compound  space group  system  method  remark  result  measured
Co2Pt5NiSi8  Cm, no. 8  -  r²SCAN  -  mean atomic volume 14 Å3/atom  -
MoRe3S4Te4  R3m, no. 160  -  GGA-PBE  -  mean atomic volume 22 Å3/atom  -
MoOS  F-43m, no. 216  -  GGA-PBE  -  maximum local spin moment 1.697 μB  -
TaNbS5  Pmm2, no. 25  -  GGA-PBE  doubtful: it relaxed to a cell whose proportions differ from the given one's by over 8%  E_f -0.8 eV atom⁻¹  -
Ba2HgCuO4  P4/mmm  -  optB88-vdW  -  density of states N(E) averaged over approximately EF ± 0.2 eV 0.088 states/eV per atom  -
W3MoC4  Imm2, no. 44  uniaxial strain ε = +0.75% along [100]  MACE-MPA-0 (machine-learned potential)  -  mean atomic volume 10 Å3/atom  -
Co2RhPt  P3m1  -  MACE-MPA-0 (machine-learned potential)  -  c44 61.78 GPa; Hill-averaged Poisson ratio 0.324; speed of sound (longitudinal, polycrystalline) 5.126 km/s; isotropic aggregate VS 2.615 km/s; Debye temperature derived from elastic moduli 368.2 K  -
α-PbO2-type SnO2  Pbcn  +2% biaxial strain in the (010) plane, other dimensions held  GGA-PBEsol  -  calculated smallest direct gap 0.796 eV  SnO2 (Pbcn): band gap 3.74 eV (film, optical transmission)